Calculated properties

| Formula | Space group | System | measured | Theory | Remark | Result |
|---|---|---|---|---|---|---|
| Ca1 Cu1 O1 Te1 | P4/nmm | - | - | PBEsol+D3(BJ) | - | formation energy -1.1 eV/atom |
| Bi1 Hf2 Sb3 | Fmm2 | - | - | MACE-MPA-0 (machine-learned potential) | - | bulk modulus 90 GPa |
| Al1 Hf1 In1 Mg1 O6 | R3 | - | - | BLYP | doubtful: it includes the strain energy of another functional's geometry | formation energy -2.9 eV/atom |
| Mo4 Ni3 Ru3 | P3m1 | - | - | DFT-PBEsol | - | density of states within about 0.2 eV of the Fermi level 1.234 states/eV per atom |
| Al1 Mn3 Ta2 | P4/mmm | - | - | rMS-RPBEl | - | calculated band gap 0.0 eV |
| Ge1 O2 Sr2 Te2 | C2/m | under 1.5 GPa | - | DFT-HSE06 | - | calculated band gap 1.4 eV |
| Ge1 Mg1 Mn2 O6 | R3 | - | - | PET-OMat-S (machine-learned potential) | - | volume 10 Å³/atom |
| Co1 Fe1 Mn1 Pt1 | Imm2 | - | - | PBEsol+DMFT | - | largest lasting moment of a d shell in the paramagnet 2.640 μB; largest instantaneous moment of a d shell 3.110 μB |
| Au1 H3 K1 | I4/mmm | - | - | evGW0@r2SCAN | - | calculated smallest direct gap 3.096 eV |
| In2 Ta3 Ti3 | I4mm | - | - | DFT-PBEsol | - | formation energy -0.1 eV/atom |
| As1 Ba1 Ru1 | P4/nmm | - | - | optB88-vdW | - | density of states within about 0.2 eV of the Fermi level 0.752 states/eV per atom |
| C2H4O2SSe | Pc | -2% uniaxial strain along [010] | - | HSE06+D3 | - | calculated smallest direct gap 4.675 eV |
| Co1 Pt4 Ru2 Ti1 | P4/mmm | - | - | DFT-r2SCAN | not the ground state | volume 14 Å³/atom |
| 87R-SiC | R3m | - | volume = 10.35 Å³/atom (diffraction) | r2SCAN+D4 | - | volume 10 Å³/atom |
| C1 Ge2 Si5 | P3m1 | under 6 GPa | - | GFN1-xTB (tight binding) | - | calculated band gap 0.0 eV |
| La1 O4 Y2 | Cmcm | - | - | DFT-r2SCAN | - | longest distance from O to its first shell of neighbours 2.577 Å |
| Cu2 Ge1 Hg1 Te4 | C2 | - | - | DFT-PBEsol | - | energy relative to the I-42m order 13.74 meV/atom |
| C₇H₃AtN₄ | P2₁ | under 1.5 GPa | - | r2SCAN+D4 | - | calculated smallest direct gap 2.326 eV |
| As1 P1 Sb2 Ti4 | P2/m | - | - | DFT-r2SCAN | - | density of states within about 0.2 eV of the Fermi level 0.647 states/eV per atom |
| Ga3 La2 Pd1 | Fmmm | - | - | PET-OMat-S (machine-learned potential) | - | lowest optical phonon at the zone centre (negative if imaginary) 15.02 cm⁻¹ |
| ordered inverse spinel Zn₂TiO₄ | - | +1.5% biaxial strain parallel to (001), zero out-of-plane strain | - | DFT-PBEsol | - | energy relative to the unstrained cell 5.135 meV/atom; mean in-plane stress, positive in tension 5.336 GPa |
| Co3 Nb4 | P6/mmm | - | - | DFT-HSE06 | - | calculated band gap 0.0 eV |
| Au12InSn2 | I4/m | - | - | DFT-r2SCAN | - | density of states within about 0.4 eV of the Fermi level 0.260 states/eV per atom |
| V2Bi5O12 | C2/m | spins ferromagnetic | - | WC | - | hole mass (harmonic mean over directions) 1.276 m_e; largest spin moment on one atom 0.496 μB |
| Pt3 V2 | Cmcm | same cell size and shape as V₂Ni₃ | - | DFT-r2SCAN | - | density of states within about 0.2 eV of the Fermi level 0.674 states/eV per atom; shear modulus (Hill average) 230.9 GPa; Young's modulus (Hill average) 620.4 GPa; Poisson's ratio (Hill average) 0.344; longitudinal speed of sound in a polycrystal 6.985 km/s; transverse speed of sound in a polycrystal 3.410 km/s |
| Ag1 Ca2 Pd4 Sb3 | P4̄m2 | - | - | DFT-PBEsol | - | volume 21 Å³/atom |
| Ca1 Te1 | Pm3̄m | under 0.5 GPa | - | DFT-HSE06 | - | calculated smallest direct gap 0.378 eV |
| Hg1 Pb3 S2 Se2 | R3m | - | - | PET-MAD-S 1.6 (machine-learned potential) | - | elastic constant C11 26.88 GPa; elastic constant C12 92.50 GPa; elastic constant C13 40.23 GPa; elastic constant C33 75.74 GPa; elastic constant C44 -42.71 GPa |
| Al3 Ga2 P8 Sc3 | Cmm2 | (001) biaxial strain, ε = -1.6% | - | DFT-HSE06 | - | calculated band gap 1.6 eV |
| P4 Sn3 | P4̄3m | (111) biaxial strain, ε = +0.8% | - | DD-RSH-CAM | - | onset of strong absorption (10 per μm) 1.982 eV; reflectance at 589 nm 39.24 %; refractive index at 589 nm 4.248; extinction coefficient at 589 nm 0.652; refractive index at 193 nm 1.369; extinction coefficient at 193 nm 2.573 |
| Mo1 S8 Ti1 W2 | P3m1 | +1.6% biaxial strain parallel to (0001), zero out-of-plane strain | - | BEEF-vdW | - | energy relative to the unstrained cell 6.964 meV/atom; mean in-plane stress, positive in tension 3.599 GPa |
| sudovikovite (PtSe₂) | - | uniaxially strained by -0.5% along [112̄0] | - | rev-vdW-DF2 | - | density of states within about 0.2 eV of the Fermi level 0.279 states/eV per atom; mean Fermi velocity 4.232 10⁵ m/s; energy relative to the unstrained cell 0.198 meV/atom; uniaxial stress, positive in tension -0.602 GPa |